[TPSS] trigonal Br2 Cl1 Rb3 in P-3m1, #164: calculated lowest direct band-gap energy E_dir = 4.804 eV
[DFT-PBEsol] rhombohedral Al2 Cd1 O4 in R3m, #160: reciprocal of the direction-averaged inverse hole effective mass = 4.658 mₑ
[PET-OMAD-S (machine-learned potential)] tetragonal Cu2 Ge1 Te4 Zn1 in I-4, #82, [001] axis strained uniaxially by +1%: total energy per atom referenced to zero strain = 0.326 meV/atom, tension-positive uniaxial stress = 0.394 GPa
[DFT-r2SCAN] tetragonal B1 Hg1 Mg2 N3 in I4/mmm, #139: bulk modulus B = 119 GPa
[DFT-PBEsol] orthorhombic Nb2 Ru5 Ta2 in Immm, #71: lowest zone-centre optic mode frequency (negative when imaginary) = 96.38 cm⁻¹
[TPSS] ScTaP2 in P4/mmm, on the lattice of ScZrP2: calculated E_g = 0.00 eV
[DFT-PBEsol] orthorhombic Au2 Co1 Ge1 S4 in Pmn21, #31 (remark: not the ground state): enthalpy of formation = -0.11 eV per atom
[DFT-PBEsol] tetragonal Cu2 Mg1 Se4 Si1 in I-42m, #121 (remark: without LO-TO splitting): highest optical phonon frequency at Γ = 404 cm⁻¹
[DFT (LDA)] monoclinic As1 Cs1 Cu1 in C2/m, #12, -0.5% biaxial strain parallel to (100): density of electronic states g(E) within roughly 0.2 eV on either side of the Fermi level = 0.704 states/eV per atom
[DFT-PBEsol] tetragonal Rh1 Ta4 in I4/m, #87, +3% biaxial strain parallel to (001): density of electronic states g(E) within roughly 0.2 eV on either side of the Fermi level = 0.849 states/eV per atom, total energy per atom referenced to zero strain = 25.97 meV/atom, average in-plane stress (tensile positive) = 7.426 GPa
[DFT-HSE06] triclinic Ag2 Hg1 S3 Se1 Sn1 in P1, #1 (remark: doubtful: it includes the strain energy of another functional's geometry): total energy with respect to the Cm-ordered phase = -5.987 meV/atom
[vdW-DF-cx] RuNi6Cu in P4/mmm: density of electronic states g(E) within roughly 0.2 eV on either side of the Fermi level = 1.605 states/eV per atom, DOS spin polarization near E_F = -11.47 %, largest atomic spin magnetic moment = 0.241 μ_B
[GFN1-xTB (tight binding)] trigonal Bi2 Se3 in P31c, #159, +2% biaxial strain parallel to (10-10): average volume per atom = 25.6 A^3/atom [experiment: unstrained Bi2 Se3 (R-3m): volume 28.38 Å³/atom (diffraction)]
[DFT-r2SCAN] Li2SnF6 in P321, +1% biaxial strain in the (10-10) plane: average volume per atom = 11.4 A^3/atom
[PET-OMat-S (machine-learned potential)] monoclinic Co3 Mn1 W1 in Cc, #9: average volume per atom = 12.0 A^3/atom
[HSE12s] W2C in P-31m, +1.6% uniaxial strain along [0001]: density of electronic states g(E) within roughly 0.2 eV on either side of the Fermi level = 0.486 states/eV per atom